Computed values

Q: What does HSE06 give for tetragonal SnVZr (I4/mmm) (remark: without LO-TO splitting)?
A: The maximum zone-center phonon frequency (no LO-TO splitting) is 284 1/cm.

Q: What does PBEsol give for tetragonal Li2Sr2SSeF2 (P4mm)?
A: The lowest optical phonon frequency at Γ (imaginary shown as negative) is 88.72 1/cm, the mean electronic dielectric constant ε∞ is 4.030, the isotropically averaged refractive index n(λ → ∞) is 2.007 and the extraordinary minus ordinary refractive index is -0.116.

Q: What does r2SCAN give for monoclinic Hf3N4 (C2/m) (-2.25% biaxial strain in the (001) plane, other dimensions held) (remark: without LO-TO splitting)?
A: The maximum zone-center phonon frequency (no LO-TO splitting) is 802 1/cm.

Task: estimate the r2SCAN+D3(BJ) result for trigonal Pt3SeS5 (P3m1).
Answer: mean atomic volume 19.0 Å³/atom

Q: What does HSE06 give for cubic Lu4C3 (I-43d) (on the lattice of Sc4C3)?
A: The calculated lowest direct bandgap is 0.551 eV.

Task: estimate the PBEsol result for NaGaAs (C2/m) (at 1.5 GPa).
Answer: calculated band gap Eg 0.17 eV

Q: What does PBEsol give for tetragonal In3AuBa (I4mm)?
A: The bulk modulus B0 is 53 GPa.

Task: estimate the PBEsol result for LiZnN (F-43m).
Answer: mean atomic volume 9.6 Å³/atom
Experiment gives LiZnN (F-43m) a volume of 9.67 Å³/atom (diffraction).